Simulation summary

* Co4GeSi3 (R3), +0.75% (0001) biaxial strain: GFN1-xTB (tight binding) energy relative to the unstrained cell 1.084 meV/atom, mean in-plane stress, positive in tension 1.923 GPa
* Be5Pd intermetallic (F-43m): r²SCAN calculated band gap 0.0 eV
* B1 sodium hydride: rev-vdW-DF2 calculated smallest direct gap 4.714 eV
* Hg2MgZnS4 (mercury magnesium zinc sulfide) (P3m1), ordered P3m1 structure with 10% unlike-atom pairs: PBEsol density 5.556 g/cm³, mean distance to the nearest neighbour 2.438 Å, lattice constant a 4.020 Å, lattice constant c 26.44 Å
* Hf2ZrTiO8 (I-42m), +2% uniaxial strain along [110], other dimensions held: PBEsol (remark: doubtful) mean electron effective mass 2.49 m_e
* PZT 50/50 (P4/mmm), external pressure of 2.5 GPa: PBE volume 13 Å³/atom
* hexagonal perovskite cesium magnesium chloride, +0.5% (0001) biaxial strain: r²SCAN mean electron effective mass 0.39 m_e
* HfTaNb2N4 (P-6m2), P-6m2 order with 20% unlike pairs: r²SCAN volume 11 Å³/atom
* CuAlF4 (copper aluminum fluoride) (R-3m): SevenNet-0 (machine-learned potential) lowest optical phonon at the zone centre (negative if imaginary) -223.4 cm⁻¹
* HfZr2TaO8 (hafnium zirconium tantalum oxide) (P-4m2): PBEsol density 8.573 g/cm³, mean distance to the nearest neighbour 2.066 Å, lattice constant a 3.567 Å, lattice constant c 10.20 Å, mean distance from the Ta site to its 4 nearest neighbours 2.043 Å
* Mn2Fe2N (manganese iron nitride) (Pmma): MACE-MPA-0 (machine-learned potential) formation energy -0.1 eV/atom
* ZrSiC2 (P3m1), (0001) plane strained biaxially by +2%, remaining dimensions unchanged: PBE calculated band gap 0.9 eV
* Mo2S3Se, two-dimensional crystal, in-plane εxx = εyy = +2%: HSE06@PBE calculated smallest direct gap 2.062 eV
* Sn3SiO8 (R-3): rigid-ion Morse (force field) volume 10 Å³/atom
* YAlPAs (R3m): PBEsol mean electron effective mass 0.57 m_e
* GeSi3 (P-4m2), -4.5% biaxial strain in the (001) plane: PET-OMat-S (machine-learned potential) (remark: without LO-TO splitting) highest zone-center phonon frequency 503 cm-1; vs observed: Si0.75Ge0.25 (diamond-type random alloy, Fd-3m): highest zone-centre phonon = 502 cm⁻¹ (film, 300 K, Raman scattering)
* In3AuP4 (indium gold phosphide) (Pmmm): GFN1-xTB (tight binding) (remark: doubtful: it relaxed to a cell whose proportions differ from the given one's by over 8%) lowest optical phonon at the zone centre (negative if imaginary) -175.6 cm⁻¹
* beta-calcium chromite: r²SCAN net magnetic moment 0.0 μB/atom
* BaAl2HfO6 (P4/mmm), at 20 GPa: PBEsol lattice constant a 3.633 Å, lattice constant c 7.219 Å, density 8.118 g/cm³, mean distance to the nearest neighbour 1.942 Å, shortest distance from Ba to its first shell of neighbours 2.569 Å, longest distance from Ba to its first shell of neighbours 2.751 Å
* lithium tantalate (Cmcm): AM05 volume 14 Å³/atom; vs observed: LiTaO3 (R3c): volume = 10.56 Å³/atom (diffraction)
* cristobalite-like boron phosphate, -1.6% (001) biaxial strain: PBEsol (remark: without LO-TO splitting) highest zone-center phonon frequency 1093 cm-1
* AlB3N4 (Pmm2), at 1.5 GPa: GLLB-SC (remark: doubtful) hole mass (harmonic mean over directions) 1.179 m_e
* SnSi2 (tin silicide) (Cm): PBEsol volume 24 Å³/atom
* SnSi7 (tin silicide) (Pm), +1.5% (100) biaxial strain: PBE energy relative to the unstrained cell 5.791 meV/atom, mean in-plane stress, positive in tension 2.728 GPa